Computed values

crystal  symmetry  system  theory  remark  result  experiment
Pt2NiCu3  C2/m  -  EAM (force field)  -  bulk modulus 176 GPa  -
Hg2Cd4S2Te3Se  Cm  -  PET-OMat-S+D3(BJ) (machine-learned potential)  -  bulk modulus 45 GPa  -
CrAg₄  P1̄, no. 2  keeping the CrPt₄ lattice  DFT-r2SCAN  -  density of states within about 0.4 eV of the Fermi level 0.351 states/eV per atom; largest spin moment on one atom 3.541 μB  -
Pb₄AsSbBr₂  P2/m, no. 10  -  DFT-HSE06  -  calculated band gap 0.00 eV  -
Hf2Cu2PbSiAs2  P-4m2  on the lattice of Hf2Cu2GeSiAs2  r2SCAN+SOC  -  calculated band gap 0.00 eV  -
IrCu₄Ag  P3m1, no. 156  +3% [112̄0] uniaxial strain  HISS  -  volume 13.5 Å³/atom  -
Zr₂InN MAX phase  -  -1.6% (0001) biaxial strain  HISS  -  calculated band gap 0.00 eV  -
C₂₈H₁₄O₆  P2₁/c, no. 14  external pressure of 4 GPa  HSE06+D3(BJ)  -  calculated band gap 1.00 eV  -
Ru₂Ga₂Ge  P3̄m1, no. 164  -  MACE-MPA-0 (machine-learned potential)  -  bulk modulus 135 GPa  -
Nb₃VO₁₀  Pm, no. 6  -  r2SCAN+D3(BJ)  -  lattice constant a 6.529 Å; lattice constant b 3.738 Å; lattice constant c 6.984 Å; density 4.772 g/cm³; mean distance to the nearest neighbour 1.799 Å; β of the conventional cell 91.66 °  -
RuNiPt₅Al  Pmm2, no. 25  -  DFT-r2SCAN  -  density of states within about 0.2 eV of the Fermi level 1.240 states/eV per atom  -
CuIn₂AlO₅  P3m1, no. 156  -  rev-vdW-DF2  -  energy of formation -1.55 eV/atom  -
SnCd₆S₃Se₄  R3m, no. 160  -  PET-OMAD-S (machine-learned potential)  -  shear modulus (Hill average) 29.03 GPa; Young's modulus (Hill average) 76.43 GPa; elastic constant C11 106.6 GPa; elastic constant C12 49.01 GPa; elastic constant C13 53.34 GPa; elastic constant C33 99.11 GPa  -
BaMg₅Ni₂  Immm, no. 71  -  MACE-MPA-0 (machine-learned potential)  -  energy of formation -0.10 eV/atom  -
zinc antimonate  C2/m, no. 12  external pressure of 5 GPa  DFT-PBEsol  -  calculated band gap 0.65 eV  ZnSb2O6 (tri-rutile, P42/mnm) at ambient pressure: band gap = 3.38 eV (single crystal, optical absorption)
CdHgS₂  Pna2₁, no. 33  -1.5% (001) biaxial strain  DFT-HSE06  -  longest distance from Hg to its first shell of neighbours 2.552 Å; strain normal to the (001) plane 1.325 %  -
KAlTe₂  P4₂/m, no. 84  +3% (001) biaxial strain  mBJ  -  mean electron mass 1.26 m_e  -
FePd₄Mn₄  C2/m, no. 12  -  DFT-r2SCAN  not the ground state; doubtful: it relaxed to a cell whose proportions differ from the given one's by over 8%  net moment 2.38 μB/atom  -
TiNbSb  I4mm, no. 107  -  WC  -  calculated band gap 0.00 eV  -
AgCo₅Al₆  Cmmm, no. 65  -  DFT-r2SCAN  doubtful  energy of formation -0.41 eV/atom  -
Ba₂Sr₂SiGeS₈  Pm, no. 6  -  ωB97X  -  calculated band gap 8.47 eV  -
KTl₂TaSe₄  I4̄2m, no. 121  keeping the RbTl₂TaSe₄ lattice  DFT-HSE06  -  calculated smallest direct gap 2.912 eV; hole mass (harmonic mean over directions) 0.529 m_e  -
Cs2PoI6  Fm-3m  -  r2SCAN+D3(BJ)-ATM  -  energy of formation -1.26 eV/atom  -
C₃H₁₂AlN  R3m, no. 160  -  rVV10  doubtful  hole mass (harmonic mean over directions) 3.190 m_e  -
half-Heusler ZrPtPb  -  -  DFT-r2SCAN  -  hole mass (harmonic mean over directions) 0.316 m_e; shear modulus (Hill average) 58.42 GPa; Young's modulus (Hill average) 153.0 GPa; elastic constant C11 202.4 GPa; elastic constant C12 99.84 GPa; elastic constant C44 63.73 GPa  -
double perovskite Ba₂ZnMoO₆  -  -  PET-OMAD-S (machine-learned potential)  -  bulk modulus 133 GPa  -
La₃Zn₂Hg₄  C2/m, no. 12  -  SevenNet-0 (machine-learned potential)  -  volume 26.0 Å³/atom  -
Cd6S2SeTe3  P3m1  -0.8% biaxial strain in the (10-10) plane  DFT-r2SCAN  -  energy relative to the unstrained cell 1.022 meV/atom; mean in-plane stress, positive in tension -0.549 GPa  -
Ti₆RhPd  Pm3̄, no. 200  -  MACE-MPA-0 (machine-learned potential)  -  volume 15.8 Å³/atom  -
BaMgF₂  R3̄m, no. 166  -  DFT (LDA)  -  energy of formation -3.03 eV/atom  -
AuIn3P2Te2  P-4m2  -  DFT-r2SCAN  -  volume 29.4 Å³/atom  -
Pb₂BiInS₅  Cmc2₁, no. 36  keeping the Ba₂BiInS₅ lattice  DFT-HSE06  -  calculated band gap 2.03 eV  -